Computed values

Compound; Space group; System; Theory; Remark; Result; measured
NbNi3; Pmmn; -; DFT (r2SCAN); -; "density 9.28 g/cm³; cohesive energy 5.38 eV/atom; states at Fermi level 0.63 per eV per atom"; -
Cs4KAu5; P3m1, No. 156; -; DFT (PBE); -; computed band gap 1.7 eV; -
NdBeSi; P63/mmc, No. 194; -; DFT (PBE); -; "density 5.24 g/cm³; energy above competing phases -55 meV/atom; states at Fermi level 0.56 per eV per atom"; -
TiCuAl; Cmcm; no spin; DFT (r2SCAN); -; bulk modulus 139 GPa; -
K2LiInF6; Fm-3m, No. 225; -; the Bethe-Salpeter equation (on r²SCAN's bands); -; "binding energy of the lowest singlet exciton by the Bethe-Salpeter equation 2.170 eV; height of the first bright exciton above the lowest singlet 434 meV; total oscillator strength of the first bright exciton 6.04 per nm³; height of the lowest singlet exciton above the lowest triplet 470.0 meV"; -
Co3In2S2; R-3m; -; DFT (PBE); -; "largest atomic moment 0.14 μB; magnetisation 0.05 T; size of the spin polarisation at Fermi level 37 %; lead of parallel spins over the best other order 1 meV per magnetic atom"; -
Mn2MoF7; C2, No. 5; -; r²SCAN+U; -; energy of formation -2.8 eV/atom; -
KZn2Sb2; I4/mmm, No. 139; -; isotropic Eliashberg theory in PBEsol; -; superconducting temperature by isotropic Eliashberg theory 0.2 K; -
RbMn3O6; Cm, No. 8; -; DFT (r2SCAN); -; computed least direct gap 0.66 eV; -
Mn2RhIr; I4/mmm, No. 139; -; DFT (r2SCAN); -; "largest atomic moment 3.53 μB; magnetisation 0.00 T; size of the spin polarisation at Fermi level 0.0 %; lead of parallel spins over the best other order -74 meV per magnetic atom"; -
K3Ba2CaBi3; Imm2, No. 44; -; DFT (PBE); -; net moment 0.0 μB/atom; -
Eu2O2Br; C2/m, No. 12; -; r²SCAN+rVV10; -; "density 6.79 g/cm³; cohesive energy 5.46 eV/atom; states at Fermi level 1.42 per eV per atom"; -
Tl2PbO2; Cmcm, No. 63; -; r²SCAN+rVV10; -; computed band gap 0.8 eV; -
Er2RhPdH; P4/mmm, No. 123; -; DFT (r2SCAN); 4f moments left out; net moment 0.0 μB/atom; -
CdI2-type VI2; P-3m1; -; r²SCAN+U+rVV10; -; "largest atomic moment 2.69 μB; magnetisation 0.00 T; lead of parallel spins over the best other order -1 meV per magnetic atom"; -
TiVO2; R-3m, No. 166; no spin; DFT (PBE); -; energy of formation -1.9 eV/atom; -
SrCa2Bi2; P-3m1, No. 164; -; an optimally tuned hybrid with spin-orbit coupling; -; computed band gap 1.3 eV; -
LiFeF4; Cmmm, No. 65; bands: r2scan; DFT (r2SCAN); -; "width W of the frontier d bands 3.16 eV; strongest hopping in the frontier d bands 0.213 eV; spread of the frontier d orbitals' levels 2.77 eV"; -
Zn2FeInO5; P63/mmc, No. 194; -; r²SCAN+U; -; "largest atomic moment 3.80 μB; magnetisation 0.00 T; lead of parallel spins over the best other order -204 meV per magnetic atom"; -
LiErPtSn; P63mc, No. 186; -; DFT (PBE); -; "density 10.47 g/cm³; energy above competing phases 90 meV/atom; states at Fermi level 0.09 per eV per atom"; -
post-perovskite NaCoF3; -; -; DFT (HSE06); -; band gap of the HSE06 run from which G0W0 starts 5.01 eV; -
MnNiGe; P4/nmm, No. 129; transition: Curie; PBE linear response; -; "Curie-Weiss temperature by linear response 956 K; magnon bandwidth by linear response 310 meV"; -
Li2Ni3RuO8; P-1, No. 2; -; r²SCAN+U; -; "largest atomic moment 1.46 μB; magnetisation 0.00 T; lead of parallel spins over the best other order -12 meV per magnetic atom"; -
BiThTe2; P-3m1, No. 164; -; r²SCAN+rVV10; -; "density 7.39 g/cm³; energy above competing phases 88 meV/atom; cohesive energy 4.46 eV/atom; states at Fermi level 0.18 per eV per atom"; -
Cr4NiAs5; C2, No. 5; -; DFT (r2SCAN); -; volume 16 Å³/atom; -
TlCd2GaTe4; I-42m, No. 121; -; DFT (r2SCAN); -; volume 35 Å³/atom; -
CaMnO3; Fddd, No. 70; -; a learned potential, on a structure that the potential relaxed and DFT didn't; -; "volume by a learned potential, on a structure that it relaxed and DFT didn't 11.85 Å³ per atom; formation energy by a learned potential, on a structure that it relaxed and DFT didn't -2.363 eV per atom; energy above rivals by a learned potential, on a structure that it relaxed and DFT didn't 189 meV per atom"; CaMnO3 (Pnma): formation enthalpy = -1238 kJ/mol (powder)
Sr2MnTcO6; I4/m; -; r²SCAN+U; -; "largest atomic moment 3.26 μB; magnetisation 0.20 T; size of the spin polarisation at Fermi level 90 %; lead of parallel spins over the best other order 30 meV per magnetic atom"; -
CeZrSb; I4/mmm; -; DFT (r2SCAN); -; "density 7.09 g/cm³; energy above competing phases 48 meV/atom; cohesive energy 4.96 eV/atom; states at Fermi level 0.83 per eV per atom"; -
CaAgN; Fddd, No. 70; -; r²SCAN+rVV10; -; net moment 0.0 μB/atom; -
Cu2GeTe2Se; Cc, No. 9; -; r²SCAN+rVV10; -; energy of formation -0.1 eV/atom; -
VMnCoAl; P42/mmc, No. 131; -; DFT (PBE); -; "density 6.72 g/cm³; energy above competing phases 55 meV/atom; cohesive energy 4.82 eV/atom; states at Fermi level 0.46 per eV per atom"; -